[DFT (LDA)] orthorhombic barium titanate, ε_biax = +2.4% in the (001) plane: theoretical minimum direct band gap = 2.521 eV; vs experiment: unstrained BaTiO3 (tetragonal, P4mm): smallest direct gap = 3.13 eV (single crystal, 298 K, from k^2 extrapolation, optical absorption edge)
[PBE0@PBE] cinnabar mercury telluride: theoretical minimum direct band gap = 1.877 eV; vs experiment: HgTe (F-43m): band gap = 0 eV (a semimetal, at an unstated temperature)